Calculated properties

Ba2OS (space group R-3m) / HSE06 / calculated Eg^dir 3.162 eV
CaSn2Bi (space group P4/mmm) / LAK (remark: doubtful: it includes the strain energy of another functional's geometry) / formation energy per atom -0.2 eV per atom
TiPd5Zn (space group P4/mmm) / PET-OMat-S (machine-learned potential) / average volume per atom 16 Å³/atom
carbon (space group Fd-3m), +3% shear deformation between [110] and [001] / DD-r2SCANH / calculated Eg^dir 6.647 eV [measured: unstrained C (diamond, Fd-3m): smallest direct gap 7.3 eV (Γ25'v to Γ15c)]
Ru5Ir (space group P-62m) / LDA (remark: doubtful) / DOS near EF (about ±0.2 eV) 0.727 states/eV per atom
Cs2Pb2I2Cl3Br (space group Amm2) / r2SCAN / one-third of the trace of the high-frequency dielectric tensor 4.158 / mean long-wavelength refractive index 2.039
Y2Ni2Ga (space group Immm), (001) plane strained biaxially by +1.5%, remaining dimensions unchanged / r2SCAN / DOS near EF (about ±0.2 eV) 0.634 states/eV per atom / strain energy 5.734 meV atom⁻¹ / avg. in-plane stress (+ = tension) 3.203 GPa
silica (space group Ibam) / MACE-MPA-0 (machine-learned potential) / average volume per atom 14 Å³/atom [measured: SiO2 (P3221): volume 13.03 Å³/atom (diffraction)]